According to PBEsol+SOC, NiAuCu3In (P-6m2) has a calculated band-gap energy of 0.00 eV. At the DFT (r2SCAN) level, Pb2HgSnTeSe3 (Pm) (at 1.5 GPa) shows a calculated band-gap energy of 0.00 eV. According to r²SCAN0, chalcopyrite ZnGeAs2 (I-42d) (+2.4% uniaxial strain along [100], other dimensions held) has a calculated band-gap energy of 1.60 eV. When unstrained ZnGeAs2 (chalcopyrite, I-42d) is measured, the band gap is 1.15 eV (at Γ). At the PBEsol0 level, InGa5AsSb5 (P3m1) (+2.4% uniaxial strain along [0001]) shows a calculated band-gap energy of 0.98 eV. According to DFT-PBEsol, cubic LaAlO3 (Pm-3m) has a calculated band-gap energy of 3.43 eV. When LaAlO3 (R-3c) is measured, the band gap is 5.6 eV (single crystal, optical measurement). At the GW (G₀W₀@HSE06) level, AgMnZnAsTe4 (I-4) (on the lattice of AgLiMnAsTe4) shows a calculated band-gap energy of 1.26 eV. According to hybrid DFT (HSE06), Hf2ZnAl (Pmmm) has a calculated band-gap energy of 0.00 eV. At the hybrid DFT (HSE06) level, ordered Mg0.5Zn0.5TaPt2 (R-3m) (on the lattice of MgHf2Pt4Zn) shows a calculated band-gap energy of 0.00 eV. According to QSGW, LiIrSi2O6 (R3) has a calculated band-gap energy of 5.87 eV. At the DFT (LDA) level, MgGa2SnN4 (Amm2) (remark: doubtful: the gap is so narrow that the bands may be crossed or inverted) shows a calculated band-gap energy of 0.08 eV. At the DFT-PBEsol level, AgCrTeF2 (P4/mmm) (spins up-up-down) shows a calculated band-gap energy of 0.00 eV. According to HSE06+D3, OsHBr2Cl4 (C2/m) (-1% biaxial strain in the (100) plane) has a calculated band-gap energy of 1.86 eV. According to hybrid DFT (HSE06), wolframite-type ScTaO4 (-1.2% uniaxial strain along [010]) has a calculated band-gap energy of 5.76 eV. According to TASK, rutile SnO2 (P42/mnm) (-0.75% biaxial strain in the (100) plane) has a calculated band-gap energy of 2.85 eV. As measured, unstrained SnO2 (rutile, P42/mnm) has a band gap of 3.7 eV. At the DFT (r2SCAN) level, Mg2Zn2SSe3 (R3m) shows a calculated band-gap energy of 2.18 eV. At the rSCAN level, PtPdGeSi (Pm) (-1% uniaxial strain along [001]) shows a calculated band-gap energy of 0.00 eV. According to PBEsol+DMFT, gamma-Nb4N3 (I4/mmm) (-0.75% uniaxial strain along [110]) has a calculated band-gap energy of 0.00 eV. In experiments on unstrained NbN0.75 (alloy), the band gap is 0 eV (metallic, no gap). According to HISS, BaNiS3 (P63/mmc) (remark: doubtful) has a calculated band-gap energy of 0.98 eV. At the SOGGA11-X level, ScBiS3 (P21/m) shows a calculated band-gap energy of 3.51 eV. At the HSE06+D3 level, CHBr3 (P63) (at 8 GPa) shows a calculated band-gap energy of 4.44 eV. At the HSEsol+SOC level, La4RuAg2 (C2/m) (at 6 GPa) shows a calculated band-gap energy of 0.00 eV. According to hybrid DFT (HSE06), GdC2 (C2/m) has a calculated band-gap energy of 0.00 eV. At the B1WC level, ordered Sc0.5Ga0.5YN2 (Cmmm) shows a calculated band-gap energy of 1.63 eV. At the vdW-DF2 level, ordered Ga0.625Al0.375Te0.375Se0.625 (P3m1) (+2.4% shear strain between [11-20] and [1-100]) shows a calculated band-gap energy of 0.27 eV. At the hybrid DFT (HSE06) level, ordered Cd0.2Hg0.6Mg0.2Te (R3m) (at 4.5 GPa) shows a calculated band-gap energy of 0.80 eV. According to CAM-B3LYP, C5FeSe5 (C2/c) has a calculated band-gap energy of 4.94 eV. At the vdW-DF3-opt2 level, Ba2IrRhBi2F2 (P-4m2) shows a calculated band-gap energy of 0.00 eV. According to AM05, V4CuAgGa2 (Pm) has a calculated band-gap energy of 0.00 eV. At the DFT-PBEsol level, Ta2W3Ga (Cmmm) shows a calculated band-gap energy of 0.00 eV. At the hybrid DFT (HSE06) level, YMnFeGe2 (I-4m2) (+0.75% biaxial strain in the (001) plane) shows a calculated band-gap energy of 0.00 eV. According to hybrid DFT (HSE06), MgRuCuZn (Pmmm) (+3.6% biaxial strain in the (001) plane, other dimensions held) has a calculated band-gap energy of 0.00 eV. At the hybrid DFT (HSE06) level, CoRu2Sb (Fm-3m) shows a calculated band-gap energy of 0.00 eV.